DFT results

DFT-PBEsol run on alpha-cristobalite silica in P41212, under an applied pressure of 1.5 GPa finished: C33 = 45.73 GPa, C44 = 68.03 GPa, Voigt-Reuss-Hill Poisson ratio ν_VRH = -0.124, speed of sound (longitudinal, polycrystalline) = 5.288 km/s, isotropic aggregate VS = 3.940 km/s, Debye temperature from elastic constants = 530.0 K; vs observed: SiO2 (P41212) at ambient pressure: C44 67.2 GPa (single crystal, Brillouin scattering), Poisson's ratio -0.164 (single crystal, Brillouin scattering); SiO2 (P43212) at ambient pressure: C33 42.4 GPa (Brillouin scattering); SiO2 (amorphous) at ambient pressure: transverse speed of sound 3.76 km/s; SiO2 (amorphous, fused quartz) at ambient pressure: longitudinal speed of sound 5.96 km/s; SiO2 (cristobalite, P41212) at ambient pressure: Debye temperature 475 K (low-temperature limit)